Crystal & Symmetry & System & observed & Theory & Remark & E$_{vac}$ − E$_{CBM}$ [eV] \\
\hline
Na2Fe2OSe2 & I4/mmm & (100) surface, 4.0 Å film & - & HSE12s & doubtful & 2.46 \\
Al$_{2}$V$_{2}$O$_{7}$ & C2/c, no. 15 & (0 0 1) slab, d$_{slab}$ = 14.5 Å & - & LDA+U & - & 5.10 \\
BeTl$_{2}$GeTe$_{4}$ & I-42m, no. 121 & (0 0 1) slab, d$_{slab}$ = 13.1 Å & - & DFT (PBEsol) & - & 4.59 \\
Ge2SeTe & P21/m & sheet, 2 layers & - & HSE06 hybrid DFT & - & 3.69 \\
CdS & P42/mnm & (001) surface, 10.4 Å film & CdS (P63mc): electron affinity = 4.8 eV (single crystal, photoemission) & DFT (PBEsol) & - & 4.35 \\
Ag$_{2}$HgSiSe$_{3}$Te & Cm, no. 8 & (0 1 0) slab, d$_{slab}$ = 16.7 Å & - & DFT (PBEsol) & - & 4.87 \\
In3GaTeSe3 & - & sheet & - & PBEsol+D3(BJ) & doubtful & 4.37 \\
La$_{3}$CuO$_{6}$ & - & (110) film, approximately 10 Å thick, indexed in the unit cell of the ordered structure & - & WC & - & 4.39 \\